Computed values

Calculations on a 2D sheet of alpha-GeSe (2L) with PBE0@PBE yield an electron affinity of 3.13 eV. Measurements on GeSe (Pnma) find an electron affinity of 4.27 eV (ionisation energy less the band gap).

Calculations on the PbFCl-type ClOY(1 0 0) surface (film thickness 7.8 Å) with LDA yield an electron affinity of 1.70 eV.

With r2SCAN, we obtain for the trigonal AlBN2(11-20) surface (space group P3m1) (film thickness 10.0 Å) an electron affinity of 2.12 eV.

With HSE06@PBE, we obtain for the orthorhombic AlAs3Ga2(0 1 0) surface (space group Imm2) (film thickness 18.1 Å) an electron affinity of 3.94 eV.